Calculations on InAlAsP (Pmm2) (uniaxially strained by -2% along [100]) with PET-OMAD-S (machine-learned potential) yield a volume of 23.8 Å³/atom.
Calculations on TiMoC (P3m1) ((101̄0) in-plane biaxial strain of -1.2%) with PBE yield a volume of 12.5 Å³/atom.
Calculations on NbMoRuCo (Pmmm) ((100) in-plane biaxial strain of -1%) with PBEsol yield a volume of 13.9 Å³/atom.
With PET-OMat-S (machine-learned potential), we obtain for Hf₃ZrO₈ (P4̄m2) ((110) in-plane biaxial strain of -0.8%) a volume of 11.2 Å³/atom.
Calculations on ZrTiC₂ (Pmmn) with r2SCAN yield a volume of 11.7 Å³/atom.
With revPBE+D3(BJ), we obtain for MgCdS2 (P4/mmm) a volume of 18.6 Å³/atom.
Calculations on TaReS3Te (P3m1) with PBE+D3(BJ) yield a volume of 18.9 Å³/atom.
Calculations on MgZnO₂ (R3̄m) (uniaxially strained by +1.5% along [0001]) with PBE yield a volume of 10.0 Å³/atom.
With MACE-MPA-0 (machine-learned potential), we obtain for Ga₂NP (P3m1) a volume of 16.1 Å³/atom.
Calculations on BaCaTi₂O₆ (Pmm2) with MACE-MPA-0+D3(BJ) (machine-learned potential) yield a volume of 12.4 Å³/atom.
Calculations on CoAgAlAs (Pm) ((001) in-plane biaxial strain of -1.5%) with PET-OMat-S (machine-learned potential) yield a volume of 15.5 Å³/atom.
Calculations on GeSiCSn (P3m1) ((0001) in-plane biaxial strain of +2.4%) with PBE yield a volume of 19.8 Å³/atom.
Calculations on Cd₂STe (P3m1) (25% unlike-species pairs, P3m1 ordering) with PBEsol yield a volume of 29.4 Å³/atom.
With MACE-MPA-0 (machine-learned potential), we obtain for Zr₂V₃Fe (R3̄m) a volume of 16.0 Å³/atom.
With PBE, we obtain for Mn₂FeNi (P4/mmm) a volume of 11.8 Å³/atom.
Calculations on TiTa₂C₃ (Cmcm) with PBEsol yield a volume of 10.7 Å³/atom.
Calculations on LiCo₃O₆ (C2/m) ((001) in-plane biaxial strain of -1%) with vdW-DF-C09 yield a volume of 9.5 Å³/atom.
With rev-vdW-DF2, we obtain for Ge₂As₂Te₅ (P3̄m1) ((0001) in-plane biaxial strain of +2.4%) a volume of 29.0 Å³/atom.
Calculations on HfSi3O8 (C2/m) with PET-OMat-S (machine-learned potential) yield a volume of 9.1 Å³/atom.
Calculations on Nb2ZrMoO8 (Pmm2) with MACE-MPA-0 (machine-learned potential) yield a volume of 11.1 Å³/atom.
Calculations on MgZn₄S₅ (R3m) with SevenNet-l3i5 (machine-learned potential) yield a volume of 20.8 Å³/atom.
With rVV10, we obtain for ReSeTe (P3̄m1) a volume of 24.2 Å³/atom.
Calculations on Ta2O5 (Pmm2) (-0.5% uniaxial strain along [001]) with r2SCAN yield a volume of 12.4 Å³/atom. Experiment gives unstrained Ta2O5 (Pmmm) a volume of 12.73 Å³/atom (diffraction).
With vdW-DF2, we obtain for CdZnSe₂ (P3m1) a volume of 29.5 Å³/atom.
Calculations on Li₄NiPdAs₄ (C2/m) with PBEsol yield a volume of 17.0 Å³/atom.
Calculations on B2 TiPt with PBE yield a volume of 16.0 Å³/atom. In the lab, it shows a volume of 16.26 Å³/atom (diffraction).
With PBE, we obtain for PdIn (Pm3̄m) (7.5 GPa) a volume of 17.1 Å³/atom.
Calculations on cubic BaTiO3 (Pm-3m) with LDA yield a volume of 12.3 Å³/atom. Experiment gives it a volume of 13.61 Å³/atom (diffraction).
Calculations on titanium diselenide (TiSe₂) (P4₂/nmc) with PBEsol yield a volume of 20.6 Å³/atom. Experiment gives TiSe2 (P-3m1) a volume of 21.80 Å³/atom (diffraction).
Calculations on MnBiFe₂O₆ (R3) with PBEsol (remark: not the ground state) yield a volume of 11.3 Å³/atom.
With r2SCAN, we obtain for cuprite (dicopper oxide) ((001) in-plane biaxial strain of +1.2%) a volume of 12.9 Å³/atom. In the lab, unstrained Cu2O (Pn-3m) shows a volume of 12.97 Å³/atom (diffraction).
Calculations on Si2GeSn (P3m1) (-0.75% uniaxial strain along [1-100]) with GFN1-xTB (tight binding) yield a volume of 24.5 Å³/atom.